Co₁₂TaTiW₂ (Amm2, no. 38) | DFT-LDA | near-Fermi-level density of states (DOS, window half-width ≈ 0.4 eV): 0.974 states/eV per atom
silicon(IV) oxide (SiO₂) (P2₁3, no. 198) | PBE+D3 | calculated minimum direct band gap: 6.103 eV [experiment: SiO2 (P42/mnm): optical gap = 8.75 eV (single crystal, 290 K, optical absorption threshold)]